{"compound": "TiV2O5 (001) surface", "space_group": "Cmcm, no. 63", "system": "9.7 Å thick layer", "method": "PBEsol", "net magnetization [μB per atom]": 0.50}
{"compound": "iron platinum", "space_group": "C2/m, no. 12", "method": "LDA", "net magnetization [μB per atom]": 1.52, "experiment": "FePt (P4/mmm): net moment = 1.7 μB/atom"}
{"compound": "Al2PdMn (110) surface", "space_group": "P4/mmm, no. 123", "system": "8.0 Å thick layer", "method": "vdW-DF-C09", "net magnetization [μB per atom]": 0.66}
{"compound": "PdCo2Fe2 (110) surface", "space_group": "I4/mmm, no. 139", "system": "7.9 Å thick layer", "method": "PBEsol", "net magnetization [μB per atom]": 1.85}
{"compound": "VTi2Hf2Se10", "space_group": "C2/m, no. 12", "system": "atomically thin sheet, 1-layer-thick film", "method": "HSE06+D3(BJ)", "net magnetization [μB per atom]": 0.12}
{"compound": "Al2CrV3C2 (11-20) surface", "space_group": "P3m1, no. 156", "system": "5.7 Å thick layer", "method": "PBEsol", "net magnetization [μB per atom]": 0.12}
{"compound": "Al3Mn (100) surface", "space_group": "P4_2/mnm, no. 136", "system": "15.5 Å thick layer", "method": "r²SCAN+rVV10", "net magnetization [μB per atom]": 0.43}
{"compound": "gadolinium pyrosilicate (010) surface", "space_group": "P2_1/c, no. 14", "system": "5.5 Å thick layer", "method": "r2SCAN", "net magnetization [μB per atom]": 1.27}
{"compound": "Sc2Mn2FeCo3C2", "space_group": "Fmmm", "method": "r2SCAN", "net magnetization [μB per atom]": 0.73}
{"compound": "AlCu2Co2 (001) surface", "space_group": "I4/mmm, no. 139", "system": "7.1 Å thick layer", "method": "LDA", "net magnetization [μB per atom]": 0.27}
{"compound": "americium(III) chloride", "space_group": "P6_3/m, no. 176", "method": "PBEsol", "net magnetization [μB per atom]": 1.50}
{"compound": "MnW2Ti", "system": "film with its surfaces parallel to the (110) planes, thickness ≈ 9 Å, Nb substituted for the outermost Ti", "method": "r2SCAN", "net magnetization [μB per atom]": 0.33}
{"compound": "TbH2O2Cl", "space_group": "P21/m", "method": "PBEsol+U", "remark": "not the ground state", "net magnetization [μB per atom]": 1.00}
{"compound": "In4Eu", "system": "film with its surfaces parallel to the (110) planes, ~9 Å thick", "method": "PBEsol", "net magnetization [μB per atom]": 1.42}
{"compound": "MnCuSrTe3 (010) surface", "space_group": "P2_1/m, no. 11", "system": "8.3 Å thick layer", "method": "LDA", "net magnetization [μB per atom]": 0.67}
{"compound": "Cs2IrClBr5", "space_group": "I4mm", "system": "(100) surface, 7.4 Å film", "method": "LDA", "net magnetization [μB per atom]": 0.11}
{"compound": "ThCr2Si2-type Co2RbSe2", "method": "HSE03", "net magnetization [μB per atom]": 1.00}
{"compound": "Pd2Pt2Co (110) surface", "space_group": "I4/mmm, no. 139", "system": "5.7 Å thick layer", "method": "r2SCAN", "net magnetization [μB per atom]": 0.75}
{"compound": "MgNd2Ni2", "space_group": "P4/mbm", "system": "(100) surface, 3.7 Å film", "method": "LDA+U", "net magnetization [μB per atom]": 1.28}
{"compound": "GdCoC2", "space_group": "Cc", "method": "PBEsol", "net magnetization [μB per atom]": 1.75}
{"compound": "VMn2S4 (001) surface", "space_group": "C2/m, no. 12", "system": "15.6 Å thick layer", "method": "HSE06", "net magnetization [μB per atom]": 1.29}
{"compound": "Fe5Pt4Mn", "space_group": "P4/m, no. 83", "method": "rev-vdW-DF2", "net magnetization [μB per atom]": 1.86}
{"compound": "Co5Fe (110) surface", "space_group": "P4/mmm, no. 123", "system": "3.5 Å thick layer", "method": "HSE06", "remark": "doubtful: the cells may be in different spin or electronic states, so their differences needn't come from the stated change", "net magnetization [μB per atom]": 2.16}
{"compound": "Fe4RhPt", "space_group": "P2/m", "method": "r2SCAN", "net magnetization [μB per atom]": 2.25}